Computed values

Calculations on ZrS₂O₆ [P3̄m1] (at the lattice parameters of ZrSe₂O₆) with SCAN+rVV10 yield a theoretical bandgap energy of 3.46 eV.

With OFR2, we obtain for MgSr₄S₅ [I4/mmm] a theoretical bandgap energy of 2.41 eV.

With DFT-HSE06, we obtain for PbGeAs₂O₈ [C2/m] a theoretical bandgap energy of 4.89 eV.

With r2SCAN+D3(BJ), we obtain for C16H12Te2 [P21/c] a theoretical bandgap energy of 1.25 eV.

Calculations on SbF3 [P63/mmc] with DFT-PBEsol yield a theoretical bandgap energy of 4.14 eV. When SbF3 (Ama2) is measured, the optical gap is 4.3 eV (UV-vis-NIR absorption edge).

With HSE03, we obtain for CuAg₃Se₂ [R32] (-1.5% (112̄0) biaxial strain) a theoretical bandgap energy of 0.34 eV.

Calculations on L21 SnCo₂Mn (+1.5% biaxial (111) strain at constant perpendicular cell length) with DFT-HSE06 yield a theoretical bandgap energy of 0.00 eV.

With DFT-HSE06, we obtain for WIn₃Sc₃O₁₂ [R3] a theoretical bandgap energy of 4.48 eV.